Computed values

HSE06@PBE gives B1 ClK (at 1 GPa) a theoretical smallest direct gap of 6.643 eV. In the lab, ClK (rocksalt, Fm-3m) at ambient pressure shows a band gap of 8.4 eV.
r2SCAN predicts that BaCaO6Sn2 (No. 38) (on the lattice of BaCaTi2O6) has a theoretical smallest direct gap of 4.225 eV.
HSE06@PBE predicts that Ga2AlP3 (P63mc) has a theoretical smallest direct gap of 2.410 eV.
r2SCANh predicts that Ge2SbScSe5 (No. 156) (-0.75% biaxial strain in the (0001) plane) has a theoretical smallest direct gap of 1.187 eV.
HSE06 predicts that FeSi-type RuSi (P213) (remark: doubtful: the step to a band edge, which was taken from another method's bands, may not hold here) has a theoretical smallest direct gap of 0.695 eV. Measurements on it find a band gap of 0.31 eV (activated resistivity).
r2SCAN gives Mg2PCl (P-6m2) a theoretical smallest direct gap of 1.683 eV.
PBE0@PBE gives BrCaMgP (No. 160) a theoretical smallest direct gap of 3.451 eV.
PBE0@PBE predicts that B2InN3 (No. 36) (-0.75% biaxial strain in the (100) plane) has a theoretical smallest direct gap of 2.995 eV.
PBE+D3 gives Mg2O3Zn (No. 71) (+1% biaxial strain in the (010) plane) a theoretical smallest direct gap of 3.212 eV.
HSE06@PBE gives HfGeSi2O8 (I-4m2) a theoretical smallest direct gap of 2.865 eV.
TPSS gives Al2AsSb (No. 160) a theoretical smallest direct gap of 0.848 eV.
GW (G0W0 from LDA) predicts that orthorhombic BaO3Ti (at 9 GPa) has a theoretical smallest direct gap of 3.815 eV. Experimentally, BaO3Ti (tetragonal, P4mm) at ambient pressure has a smallest direct gap of 3.05 eV (single crystal, 298 K, from k^2 extrapolation, optical absorption edge).
GW (G0W0 from PBEsol) predicts that In2SSe (No. 160) has a theoretical smallest direct gap of 1.118 eV.
PBE gives Ge9Si5 (No. 160) (+1.6% biaxial strain in the (0001) plane, other dimensions held) a theoretical smallest direct gap of 0.279 eV.
LDA gives HT-clinoenstatite MgO3Si a theoretical smallest direct gap of 4.456 eV. In experiments on MgO3Si (enstatite, Pbca), the band gap is 8.8 eV (300 K, normal-incidence specular reflectance).
PBE gives AgCuLi2S2 (No. 187) (remark: doubtful: the gap is so narrow that the bands may be crossed or inverted) a theoretical smallest direct gap of 0.141 eV.